DFT results

## InGaO3 (I4/mcm)
MACE-MPA-0 (machine-learned potential) results
formation energy: -1.61 eV atom⁻¹

## IrCo2RuSi8 (R3m)
DFT-PBE results
DOS within ~0.4 eV of E_F: 0.379 states/eV per atom

## Laves phase Bi2K
DFT-r2SCAN results
volumetric mass density: 6.991 g/cc
average nearest-neighbor distance ⟨d_NN⟩: 3.567 Å
lattice constant a: 9.541 Å
mean bond length between the K site and its 16 nearest neighbours: 3.999 Å
measured: a = 9.522 Å

## Na2ZnSi2O6 (Fdd2), +1.5% uniaxial strain along [010]
DFT-PBE results
longest Zn bond length in the first coordination shell: 1.990 Å
average strain perpendicular to the loading direction: -0.502 %

## Mo2Hf2C3 (R3m), under biaxial strain of +3% in the (11-20) plane
DFT-PBE results
volume: 13.3 Å³/atom

## ordered InP0.6As0.4 (R3m)
PET-OMat-S (machine-learned potential) results
compression modulus: 53 GPa

## C, atomically thin sheet, uniaxial strain of +2% in the sheet plane, transverse to the shortest primitive vector
DFT-PBEsol results
lowest zone-centre optic mode frequency (negative when imaginary): 875.5 cm^-1

## In4GaAlP6 (Cm), +1.12% shear strain between [001] and [010]
DFT-PBEsol results
ΔE vs. the undeformed cell: 0.229 meV per atom
tangential stress: 0.276 GPa

## WNbSr2O6 (P4/m), P = 8 GPa
DFT-r2SCAN results
volume change: -3.824 %

## ordered W0.5Mo0.5S2 (P-3m1)
r²SCAN+D3(BJ) results
volume: 17.9 Å³/atom

## SnFe2BaO6 (P4/mmm)
DFT-PBEsol results
DOS within ~0.2 eV of E_F: 0.431 states/eV per atom
spin polarization near E_F: 1.44 %
maximum site-projected spin moment: 2.670 μB

## Hf2SSe2Te, atomically thin sheet, in-plane ε_xx = ε_yy = +1.6%
DFT-PBE results
computed VBM–CBM gap: 0.00 eV

## Cs2Cd2Br3F3 (R-3m)
DFT-PBEsol results
electron effective mass m*: 0.22 m₀

## ordered Hf0.5Ti0.5O2 (Pmmm)
DFT-PBE results
longest Ti bond length in the first coordination shell: 2.066 Å

## Sn2Zn3CdO8 (Imm2)
DFT-PBEsol results
computed VBM–CBM gap: 0.66 eV

## orthorhombic MgGeN2 (Pna21), +2% uniaxial strain along [010]
GLLB-SC results
electron effective mass m*: 0.28 m₀

## Ni4IrSi10 (Immm)
DFT-PBEsol results
remark: doubtful: it includes the strain energy of another functional's geometry
formation energy: -0.49 eV atom⁻¹

## Y2PbSnO6 (R-3)
LAK results
remark: doubtful: it includes the strain energy of another functional's geometry
formation energy: -2.73 eV atom⁻¹

## Al3GaIn2N6 (Cm)
HSE06@PBE results
computed VBM–CBM gap: 2.85 eV

## Ge2BiIn3Te8 (Pm)
DFT-PBEsol results
volume: 29.0 Å³/atom

## ordered Mg0.125Zn0.875S (P3m1), under biaxial strain of +3% in the (0001) plane
DFT-PBE results
directional harmonic mean hole mass ⟨1/m_h*⟩⁻¹: 0.407 m₀
ΔE vs. the undeformed cell: 14.20 meV per atom
avg. in-plane stress (+ = tension): 3.661 GPa

## Zn2SSe (Amm2), on the lattice of Sn2SSe
DFT (LDA) results
remark: doubtful
DOS within ~0.2 eV of E_F: 0.036 states/eV per atom

## Co3NiPt (P3m1)
EAM (force field) results
lowest zone-centre optic mode frequency (negative when imaginary): 108.8 cm^-1

## delafossite GaCuO2 (R-3m)
SCAN results
volume: 10.9 Å³/atom
measured: volume = 11.32 Å³/atom (diffraction)